First-principles data

Task: estimate the HSE06 result for NbO4Sc (space group C2/m, monoclinic).
Answer: calculated band gap 4.82 eV
When NbO4Sc (monoclinic wolframite-type, P2/c) is measured, the band gap is 4.8 eV (powder, UV-vis diffuse reflectance).

Task: estimate the MS2 result for PbSeSnTe (space group P2_1/m, monoclinic).
Answer: calculated band gap 0.26 eV